DFT results

Formula; Symmetry; Method; Shear modulus (isotropic average) [GPa]; Orientation-averaged Young's modulus [GPa]; ν_iso; Elastic constant C11 [GPa]; Elastic constant C12 [GPa]; Elastic constant C13 [GPa]; experiment
CsTi3Bi5; P6/mmm; revPBE; 10.2; 26.0; 0.277; 66.4; 27.3; 7.2; -
cubic Bi₁₂SiO₂₀; I23, #197; SCAN; 34.5; 88.9; 0.287; 136; 36.1; 36.1; shear modulus = 33 GPa, Young's modulus = 84 GPa, Poisson's ratio = 0.28, C11 = 129.8 GPa, C12 = 29.7 GPa (cubic, single crystal, 298 K)
monoclinic ZrO₂; P2₁/c, #14; r²SCAN; 91.6; 237; 0.292; 320; 175; 88.5; shear modulus = 96.3 GPa (monoclinic, polycrystal, 298 K), Young's modulus = 244.2 GPa (monoclinic, polycrystal, 298 K), Poisson's ratio = 0.3 (monoclinic, ceramic)
geikielite (MgTiO₃); -; BLYP; 80.6; 205; 0.275; 301; 122; 72.9; -
orthorhombic NaMgF₃; Pnma, #62; PBE+D3; 43.1; 108; 0.251; 136; 41.9; 50.0; shear modulus = 46.7 GPa (orthorhombic perovskite, single crystal, 298 K, isotropic average)
YAG (Y₃Al₅O₁₂); -; rev-vdW-DF2; 106; 265; 0.251; 315; 108; 108; shear modulus = 113 GPa, Young's modulus = 300 GPa (ceramic), Poisson's ratio = 0.25 (garnet, single crystal, average from measured elastic constants, Brillouin scattering), C11 = 333.2 GPa (garnet, single crystal, 298 K), C12 = 111 GPa (single crystal, 300 K)
orthorhombic AlO(OH); Pmn2₁, #31; HSEsol; 156; 366; 0.175; 449; 80.6; 105; shear modulus = 145.2 GPa (single crystal, Brillouin scattering)
rock-salt LiH; -; BEEF-vdW; 41.6; 90.3; 0.0866; 77.6; 15.8; 15.8; shear modulus = 35.6 GPa (powder, ultrasonic pulse-echo), Young's modulus = 77.6 GPa (powder, ultrasonic pulse-echo), Poisson's ratio = 0.08 (polycrystal, 298 K, 7Li isotope, ultrasound), C11 = 67.5 GPa (NaCl type, single crystal, 298 K, 7Li isotope, ultrasonic), C12 = 15 GPa (single crystal, 298 K, natural Li isotopes, adiabatic)